vdW-DF-C09 gives aluminum on the nickel site (Al_{Ni}) in tetragonal nickel chromite (substitution level 1/4) a density of states N(E) averaged over approximately EF ± 0.4 eV of 0.789 states/eV per atom, a spin polarization around the Fermi energy of -0.75 %, a net magnetic moment of the simulation cell (spin only) of 26.37 Bohr magnetons and a maximum local spin moment of 2.701 Bohr magnetons.
optB86b-vdW predicts that monoclinic Ru6CuRhAl16 [No. 12] (remark: doubtful: it includes the strain energy of another functional's geometry) has a mixing enthalpy with respect to Immm Ru3CuAl8 and Immm Ru3RhAl8 of -3.545 meV atom⁻¹.
hybrid DFT (HSE06) gives TmVO4 [I41/a] a computed energy gap of 0.00 eV. Measurements on TmVO4 (I41/amd) find a band gap of 3.7 eV (optical measurement).
DFT (r2SCAN) gives a neutral Mo-on-Nb antisite in Nb2Mo3Si10 [Fmmm] (45-atom cell, from the pure elements) an E_f of -0.11 eV.
PET-OMat-S (machine-learned potential) predicts that a neutral platinum-on-nickel antisite defect (Pt_{Ni}) (site 1 of 3) in orthorhombic FePt2Ni5 [No. 65] (32-atom simulation cell, with respect to the elemental phases) has an E_f of -0.03 eV.
AM05 predicts that MgCdZnTe3 [C2] has an average volume per atom of 32.7 Å³/atom.
hybrid DFT (HSE06) gives lead on the thallium site (Pb_{Tl}) (site 2 of 2) in rhombohedral SrTl2SnCl6 [No. 146] (substitution level 1/8) a computed largest gap near EF of 2.029 eV, a computed HOMO-LUMO gap of 1.338 eV, a net magnetic moment of the simulation cell (spin only) of 1 Bohr magnetons and a maximum local spin moment of 0.274 Bohr magnetons.
DFT (r2SCAN) predicts that a neutral indium monovacancy (V_{In}) in tetragonal AgHg2InSe4 [No. 121] (32 atoms/cell) has a computed HOMO-LUMO gap of 0.000 eV.
WC gives hexagonal SrAgCu [No. 187] a density of states N(E) averaged over approximately EF ± 0.2 eV of 0.377 states/eV per atom and a mean Fermi speed of 7.400 10⁵ m/s.
optPBE-vdW gives monoclinic Sn3Ge6Si [No. 8] a density of states N(E) averaged over approximately EF ± 0.4 eV of 0.076 states/eV per atom.
MACE-MPA-0 (machine-learned potential) predicts that Cd6Zn4Se2TeS7 [Pm] has a VRH shear modulus G of 16.25 GPa, an E_Hill of 43.79 GPa, a highest phonon frequency at q = 0 for the cell used in the calculation of 296.5 cm^-1, a mixing enthalpy with respect to R3m Cd3Zn2SeTe4 and R3m Cd3Zn2SeS4 of 27.55 meV atom⁻¹, a Poisson's ratio (Hill) of 0.348 and a longitudinal wave speed cL in a polycrystal of 3.836 km/s.
HLE17 gives the (110) surface of Ga8Sn [I4/mmm] (6.1 Å film) a computed energy gap of 0.00 eV.